Computed values

1. In3GaP4 (space group R-3m, no. 166): DFT-r2SCAN calculated band-gap energy 0.00 eV; vs lab value: In0.75Ga0.25P (P63mc): band gap = 1.6 eV (nanostructure, 10 K, photoluminescence assigned to band-to-band emission)
2. Sr2Ca2IBr7 (space group Cm, no. 8): rVV10 calculated band-gap energy 3.73 eV
3. Mg2CdO3 (space group P-3m1, no. 164), +1.6% biaxial (10-10) strain at constant perpendicular cell length: DFT-PBEsol calculated band-gap energy 1.82 eV
4. MgSbSe2Br (space group C2/m, no. 12): M06-SX calculated band-gap energy 2.51 eV
5. Ru2Si (space group P-62m, no. 189): DFT-HSE06 calculated band-gap energy 0.00 eV
6. Ti2VAu (space group P42/mmc, no. 131): PBEsol+DMFT calculated band-gap energy 0.00 eV
7. AlRuGa (space group Cmcm, no. 63): DFT-HSE06 (remark: doubtful) calculated band-gap energy 0.32 eV
8. La2PtPdP2 (space group P-6m2, no. 187), -2% (0001) biaxial strain: DFT-PBEsol calculated band-gap energy 0.00 eV
9. MgSeO4 (space group I-4, no. 82): DFT (LDA) calculated band-gap energy 4.17 eV
10. GeS2 (space group Ibam, no. 72), in the SiS2 lattice: r2SCAN+D3(BJ) calculated band-gap energy 2.05 eV; vs lab value: unstrained GeS2 (phase not stated): band gap = 3.4 eV
11. GaInAl2O6 (space group P-3m1, no. 164), in the ScInAl2O6 lattice: DFT-PBEsol calculated band-gap energy 2.28 eV
12. CdHg2S3 (space group I-4m2, no. 119): HSE03 calculated band-gap energy 0.78 eV
13. L12 TiPd3 (space group Pm-3m), +1% biaxial strain in the (001) plane: DFT-HSE06 calculated band-gap energy 0.00 eV
14. Zn4HgSTe4 (space group R3m, no. 160): HSE12 calculated band-gap energy 0.93 eV
15. GaAl4P5 (space group Imm2, no. 44), in the GaAl4As5 lattice: DFT-HSE06 calculated band-gap energy 2.47 eV
16. TaPt (space group Pmma, no. 51): AM05 calculated band-gap energy 0.00 eV; vs lab value: TaPt (phase not stated): band gap = 0 eV (a metal, no gap)
17. hcp Cd (space group P63/mmc): SOGGA calculated band-gap energy 0.00 eV; vs lab value: band gap = 0 eV (a metal, no gap)
18. BeCu2SnTe4 (space group I-4, no. 82): DFT-HSE06 calculated band-gap energy 0.75 eV
19. CsRbLi4BiSb (space group Pmm2, no. 25): evGW@r2SCAN calculated band-gap energy 1.63 eV
20. SnGeSi2O8 (space group P2/m): SOGGA calculated band-gap energy 2.48 eV
21. CuAg (space group Fd-3m, no. 227), in the PdAg lattice: DFT-HSE06 calculated band-gap energy 0.00 eV
22. HgCd3S2Te2 (space group P3m1, no. 156): r2SCAN+SOC calculated band-gap energy 0.00 eV
23. TiO (space group P-62m, no. 189), +3% (0001) biaxial strain: HSE12 calculated band-gap energy 0.00 eV
24. Cs2GeCl5Br (space group I4mm, no. 107): HISS calculated band-gap energy 3.87 eV